{"formula": "tetragonal ClLaTe", "sg": "P4/nmm", "xc": "AM05", "computed E_g [eV]": 0.57}
{"formula": "WP", "sg": "P-6m2", "case": "+3% biaxial strain in the (0001) plane", "xc": "WC", "DOS near E_F (about ±0.2 eV) [states/eV per atom]": 0.470, "mean Fermi speed [10⁵ m/s]": 5.835, "E_strain [meV per atom]": 29.68, "average in-plane stress (tensile positive) [GPa]": 10.89}
{"formula": "HgSeSnTe", "case": "2D slab", "xc": "GGA-PBE", "remark": "doubtful", "ionization energy [eV]": 4.74}
{"formula": "PtCoNiSi6", "sg": "I4mm", "xc": "PET-OMat-S (machine-learned potential)", "incompressibility [GPa]": 147}
{"formula": "monoclinic HfPtS4", "sg": "P2/m", "case": "biaxially strained by +1.6% in the (100) plane", "xc": "HSE06@PBE", "computed smallest valence-to-conduction band gap at the same k-point [eV]": 1.780}
{"formula": "wurtzite gallium mononitride", "case": "biaxially strained by +0.75% in the (0001) plane", "xc": "GGA-PBE", "lattice strain Δd/d_0 of the (0001) planes [%]": -0.335}
{"formula": "rhombohedral AgHF2 (silver hydrogen difluoride)", "sg": "R-3m", "xc": "r2SCAN+D4", "remark": "doubtful", "direction-averaged hole mass m_h (harmonic mean) [m0]": 6.364}
{"formula": "HfZrO4", "sg": "Pc", "case": "+2% biaxial strain in the (100) plane", "xc": "GGA-PBEsol", "direction-averaged hole mass m_h (harmonic mean) [m0]": 2.748, "E_strain [meV per atom]": 10.65, "average in-plane stress (tensile positive) [GPa]": 7.267}
{"formula": "trigonal C5Hf6N", "sg": "P-3m1", "xc": "LAK", "remark": "doubtful: it includes the strain energy of another functional's geometry", "E_f [eV/atom]": -1.25}
{"formula": "orthorhombic Al2Ce2GeSi", "sg": "Imm2", "case": "+2% axial strain along [001] at fixed cross-section", "xc": "MACE-MPA-0 (machine-learned potential)", "E_strain [meV per atom]": 4.383, "uniaxial stress (tension positive) [GPa]": 3.129}
{"formula": "cubic PtSi (platinum monosilicide)", "sg": "P213", "xc": "MACE-MPA-0 (machine-learned potential)", "atomic volume [Å³/atom]": 14.8, "experiment": "PtSi (Pnma): volume = 14.95 Å³/atom (diffraction)"}
{"formula": "rock-salt ScN", "sg": "Fm-3m", "case": "+1.5% biaxial strain in the (001) plane", "xc": "GGA-PBEsol", "DOS near E_F (about ±0.2 eV) [states/eV per atom]": 0.029, "E_strain [meV per atom]": 6.835, "average in-plane stress (tensile positive) [GPa]": 6.539}